Crystal, Space group, Theory, n_max − n_min, Refractive index (RI), measured
CsInO, "R3m, #160", "r²SCAN, of the electrons alone, at long wavelengths", 0.323, 2.621, -
BiSbSeS₂, "R3m, #160", "r²SCAN, of the electrons alone, at long wavelengths", 1.128, 3.857, -
matlockite-type PbBrF, -, "HSE06, of the electrons alone, at long wavelengths", 0.259, 2.126, -
Bi₃SbTe₂Se₄, "R3m, #160", "r²SCAN, of the electrons alone, at long wavelengths", 1.118, 4.538, -
IrI₂Cl, "C2/m, #12", "r²SCAN, of the electrons alone", 0.552, 2.448, -
SnP₂S₆, "Fdd2, #43", "r²SCAN, of the electrons alone, at long wavelengths", 0.404, 2.208, -
Li₂GeF₆, "Fm-3m, #225", "HSE06, of the electrons alone, at long wavelengths", 0.000, 1.380, -
NbO₂Cl, "Pnma, #62", "r²SCAN, of the electrons alone, at long wavelengths", 0.288, 2.226, -
KSnSb, "P6₃mc, #186", "r²SCAN, of the electrons alone, at long wavelengths", 0.803, 3.130, -
CaO2, Pnma, "HSE06, of the electrons alone, at long wavelengths", 0.104, 1.725, "CaO2 (tetragonal, I4/mmm): refractive index 1.895 (at 589 nm)"
Ca(N₃)₂, "Fddd, #70", "HSE06, of the electrons alone, at long wavelengths", 0.377, 1.699, -
Ra2MgF6, Fm-3m, "HSE06, of the electrons alone, at long wavelengths", 0.000, 1.530, -
Pb4HgTe5, P3m1, "r²SCAN, of the electrons alone, at long wavelengths", 0.206, 4.308, -
tetragonal BiOBr, P4/nmm, "r²SCAN, of the electrons alone, at long wavelengths", 0.385, 2.436, "BiOBr (layered BiOBr, P4/nmm): refractive index 2.2 (nanostructure, at 1550 nm, in the basal plane, spectral ellipsometry)"
BeAl₂Se₄, "Fd-3m, #227", "r²SCAN, of the electrons alone, at long wavelengths", 0.000, 2.601, -
Na₂TiMoO₆, "R3, #146", "HSE06, of the electrons alone, at long wavelengths", 0.399, 1.937, -
β-SnSe, -, "r²SCAN, of the electrons alone, at long wavelengths", 1.521, 4.690, "SnSe (Pnma): refractive index 3.595 (long-wavelength limit, n infinity)"
Sr5(PO4)3Cl, P63/m, "r²SCAN, of the electrons alone, at long wavelengths", 0.004, 1.689, "refractive index 1.655 (at 589 nm, in the basal plane)"
NaZnP, "P4/nmm, #129", "r²SCAN, of the electrons alone, at long wavelengths", 0.450, 2.798, -
LaSBr, "P2₁/c, #14", "r²SCAN, of the electrons alone", 0.144, 2.208, -
MgZn2As2, P-3m1, "HSE06, of the electrons alone, at long wavelengths", 0.000, 3.500, -
LiPbLaSe₃, "Imm2, #44", "r²SCAN, of the electrons alone, at long wavelengths", 0.384, 2.870, -
Zr2N2Se, P-3m1, "HSE06+D3, of the electrons alone, at long wavelengths", 0.048, 2.963, -
TiNF, Pmmn, "r²SCAN, of the electrons alone, at long wavelengths", 1.563, 2.781, -